Calculated properties

Q: What does DFT-PBEsol give for a neutral B interstitial in Mo2CoNi (I4/mmm) (32-atom cell, from the pure elements)?
A: The formation energy is 0.30 eV.

Q: What does r²SCAN+SOC give for the neutral Ca vacancy (VCa) (13-fold site) in Sr-Ca-Zn compound SrCa3Zn2 (P4mm, No. 99) (24-atom cell, μi = μi(pure element))?
A: The formation energy is 1.59 eV.

Q: What does DFT (LDA) give for the hafnium zirconium titanium nitride Hf4ZrTiN6 (P3, No. 143)?
A: The density of states within about 0.4 eV of the Fermi level is 0.282 states/eV per atom.

Q: What does rVV10 give for a 2D sheet of NpOI (P4/nmm, No. 129) (1 monolayer) (remark: doubtful)?
A: The work function is 3.95 eV.

Task: estimate the DFT-r2SCAN result for a neutral Sn vacancy in SnPtGe (F-43m) (24-atom cell).
Answer: density of states within about 0.4 eV of the Fermi level 0.333 states/eV per atom

Q: What does DFT-r2SCAN give for a P substitutional on N (P_N) (next to 5 Ti and 1 V) in Ti5VC3N3 (Pm, No. 6) (1 of 6 replaced)?
A: The density of states within about 0.4 eV of the Fermi level is 0.359 states/eV per atom.

Q: What does DFT-r2SCAN give for neutral interstitial N (N_i) in La-Sn compound La2Sn5 (P2/m, No. 10) (28-atom supercell, La-rich conditions)?
A: The formation energy is -0.10 eV.

Q: What does DFT-PBEsol give for a (0 1 0) slab of double perovskite Sr2YTaO6 (slab thickness = 5.9 Å)?
A: The ionization energy is 5.01 eV.

Q: What does DFT-r2SCAN give for a Be substitutional on Si (BeSi) in B20 NiSi (P213, No. 198) (1 of 16 replaced)?
A: The lattice constant a is 4.441 Å, the mean distance from the doped site to its 7 nearest neighbours is 2.396 Å and the change in volume per atom is -1.590 %.

Task: estimate the DFT-r2SCAN result for HfZrAsP (R3m, No. 160).
Answer: lattice constant a 3.701 Å, lattice constant c 19.29 Å, density 8.175 g/cm³, mean distance to the nearest neighbour 2.616 Å and shortest distance between two atoms 2.557 Å

Q: What does SOGGA give for Sn substituting for As in BaPtAs2O8 (C2/m) (1 in 6) (remark: doubtful: it includes the strain energy of another functional's geometry)?
A: The substitution energy is 1.37 eV.

Task: estimate the DFT-PBEsol result for neutral interstitial B (B_i) in Au-In-Bi compound Au4In10Bi (P-1, No. 2) (simulation box of 30 atoms).
Answer: density of states within about 0.4 eV of the Fermi level 0.369 states/eV per atom

Q: What does DFT-r2SCAN give for an Al substitutional on Rh (AlRh) in rhodium bismuth sulfide Rh3Bi2S2 (R-3m, No. 166) (1 of 12 replaced)?
A: The lattice constant a is 5.959 Å, the lattice constant c is 13.46 Å, the mean distance from the doped site to its 2 nearest neighbours is 2.265 Å and the change in volume per atom is 1.468 %.

Q: What does PET-OMat-S (machine-learned potential) give for a neutral Mn antisite on the Sc site (MnSc) in scandium zirconium manganese arsenide Sc3Zr3MnAs2 (P31m, No. 157) (27-atom cell, μi = μi(pure element))?
A: The formation energy is 1.75 eV.

Q: What does HSEsol give for the (100) surface of Ba2Au2Sn (Immm) (4.8 Å film)?
A: The ionization energy is 2.70 eV.

Task: estimate the WC result for the (110) surface of AuIn6Bi2 (P2/m) (7.6 Å film) (remark: doubtful: it includes the strain energy of another functional's geometry).
Answer: surface energy 0.38 J/m2

Q: What does PET-OMat-S (machine-learned potential) give for the Mg-Au-Ag compound Mg2Au3Ag4 (C2/m, No. 12)?
A: The bulk modulus is 90 GPa.

Q: What does DFT-r2SCAN give for the Au-Sn compound Au5Sn4 (I4/m, No. 87)?
A: The volume is 24.1 Å³/atom.

Q: What does DFT (LDA) give for δ-WN (P-6m2)?
A: The density of states within about 0.4 eV of the Fermi level is 0.516 states/eV per atom.

Task: estimate the DFT-r2SCAN result for a (1 1 0) slab of Ga2PAs (Pca21, No. 29) (slab thickness = 9.6 Å).
Answer: calculated band gap 0.85 eV
Experiment gives bulk Ga2PAs (alloy, F-43m) a band gap of 2.0 eV (300 K).

Q: What does DFT-r2SCAN give for the neutral Co vacancy (VCo) in sodium gold cobalt oxide Na2AuCoO4 (Amm2, No. 38) (32-atom cell, μi = μi(pure element)) (remark: not the ground state)?
A: The formation energy is 5.63 eV.

Task: estimate the DFT-HSE06 result for the iridium palladium silicide Ir2PdSi2 (P4/mbm, No. 127) (remark: doubtful: it includes the strain energy of another functional's geometry).
Answer: formation energy -0.72 eV/atom

Q: What does MACE-MPA-0+D3(BJ) (machine-learned potential) give for a (0 1 0) slab of Na2HOBr (P21/m, No. 11) (slab thickness = 5.6 Å)?
A: The surface energy is 0.55 J/m2.

Task: estimate the DFT-HSE06 result for a (1 1 0) slab of Mo-Cu compound MoCu (P4/mmm, No. 123) (slab thickness = 3.6 Å).
Answer: density of states within about 0.2 eV of the Fermi level 0.378 states/eV per atom

Q: What does rVV10 give for a 2D sheet of hafnium zirconium sulfide HfZr2S6 (R-3, No. 148) (number of layers: 2)?
A: The cleavage energy is 0.39 J/m2.

Q: What does r²SCAN+D3(BJ)-ATM give for a 2D sheet of PdSe6I2 (P-1, No. 2) (number of layers: 4)?
A: The mean electron effective mass is 2.51 m_e.

Q: What does mBEEF give for the neutral Hg vacancy (VHg) in cadmium mercury zinc selenide Cd2HgZnSe4 (Amm2, No. 38) (simulation box of 32 atoms) (remark: doubtful: the moment doesn't fit the electron count, so bands are partly filled on this k-mesh)?
A: The net spin moment of the cell is 1.641 μB and the largest spin moment on one atom is 0.225 μB.

Q: What does DFT-PBEsol give for the calcium titanium lead oxide Ca2Ti3PbO10 (P-1, No. 2)?
A: The density is 4.712 g/cm³, the mean distance to the nearest neighbour is 1.908 Å, the lattice constant a is 5.530 Å, the lattice constant b is 5.887 Å, the lattice constant c is 7.263 Å and the mean distance from Ti to its 4 nearest neighbours is 1.862 Å.

Q: What does r²SCAN+rVV10 give for a Si substitutional on P (SiP) (site 3 of 6) in In3Ga4P6As (Imm2, No. 44) (1 of 12 replaced)?
A: The calculated widest gap near the Fermi level is 1.116 eV and the calculated gap between filled and empty levels is 0.000 eV.

Q: What does HISS give for a (11-20) slab of V4InC2As (P-6m2, No. 187) (slab thickness = 7.6 Å)?
A: The density of states within about 0.2 eV of the Fermi level is 0.358 states/eV per atom.

Q: What does DFT-r2SCAN give for the manganese rhenium oxide Mn3ReO6 (P21/c, No. 14) (remark: not the ground state; doubtful)?
A: The largest spin moment on one atom is 4.249 μB.
In experiments on it, the ordered moment is 4.5 μB (for Mn, the largest, on the perovskite's A sites, at 10 K, by neutron diffraction, on a powder).

Q: What does DFT-PBEsol give for a W substitutional on Ga (WGa) in B2 CoGa (Pm-3m, No. 221) (1 of 16 replaced)?
A: The density of states within about 0.4 eV of the Fermi level is 0.607 states/eV per atom, the spin polarisation near the Fermi level is 18.89 %, the net spin moment of the cell is 5.076 μB and the largest spin moment on one atom is 0.408 μB.